crystal	symmetry	case	functional	remark	result	lab value
cubic AlCuAuHf	F4̄3m, no. 216	-	MACE-MPA-0 (machine-learned potential)	-	polycrystalline longitudinal elastic wave velocity v_l 3.869 km/s; S-wave velocity of the polycrystalline material 1.640 km/s; θ_D from the mean sound velocity 216.8 K	-
tetragonal RbF₂	I4/mmm, no. 139	+1% uniaxial strain parallel to [100]	r2SCAN	-	lowest ω_opt(Γ) (< 0 if imaginary) 94.53 1/cm	-
monoclinic MoZr₅	C2/m, no. 12	-	HSE06	without LO-TO splitting	highest phonon wavenumber at q = 0 (without LO–TO splitting) 205 1/cm	-
cubic CdCa₃	Pm3̄m, no. 221	-	LDA	-	DOS within ~0.2 eV of E_F 1.257 states/eV per atom	-
tetragonal Cu₂RhAu	P4/mmm, no. 123	-	HISS	doubtful: it relaxed to a cell whose proportions differ from the given one's by over 8%	θ_D from the mean sound velocity 269.4 K	-
cubic trichromium silicide	Fm3̄m, no. 225	+1.6% uniaxial strain parallel to [001]	r2SCAN	doubtful	volume 12.1 Å³ per atom	unstrained Cr3Si (Pm-3n): volume = 11.81 Å³/atom (diffraction)
rhombohedral RuLaSrBaO₆	R3, no. 146	+1.5% uniaxial strain parallel to [112̄0]	HSE06	not the ground state	max. atomic spin moment m_s 1.890 μ_B; E_strained − E_unstrained 1.318 meV per atom; uniaxial stress (tension positive) 1.890 GPa	-
cubic Zn₃BeSe₄	P4̄3m, no. 215	-	PET-OMAD-S (machine-learned potential)	-	volume 20.9 Å³ per atom	-
rhombohedral Zn₃NiSc₂	R3̄m, no. 166	-	r2SCAN	-	ρ_ph(300 K) in the ab plane 25.31 micro-ohm cm; phonon-limited electrical resistivity ρ_c at 300 K 25.23 micro-ohm cm; total EPC strength λ 0.468; electron mean free path at 300 K 4.525 nm	-
orthorhombic Cu₂SiS₃	Imm2, no. 44	-	PBEsol	-	θ_D from the mean sound velocity 392.1 K	-
tetragonal InFrO₂	I4̄2d, no. 122	-	r2SCAN+D3(BJ)-ATM	-	CBM effective mass 0.28 m₀	-
orthorhombic AuPt₂Y₂	Immm, no. 71	-	optB88-vdW	-	enthalpy of formation -1.16 eV per atom	-